Crystal & Symmetry & Functional & Cell volume per atom [Å^3/atom] & measured \\
\hline
In2Ga2PAs3 & R3m & PET-MAD-S 1.6 (machine-learned potential) & 25.0 & - \\
In3GaP4 & P-43m & AM05 & 24.4 & - \\
ScAlSe3 & P3m1 & MACE-MPA-0+D3(BJ) (machine-learned potential) & 24.1 & - \\
rock-salt LaSe & - & vdW-DF & 30.2 & volume = 27.82 Å³/atom (diffraction) \\
Ga3AsPN & P21 & PET-OMat-S (machine-learned potential) & 18.0 & - \\
Fe6Co4NiPd & I4/mmm & DFT-PBE & 11.9 & - \\
ThB6 & Pm-3m & SevenNet-0 (machine-learned potential) & 9.9 & volume = 9.94 Å³/atom (diffraction) \\
Cd2HgS2Se & P3m1 & PET-OMat-S (machine-learned potential) & 27.6 & - \\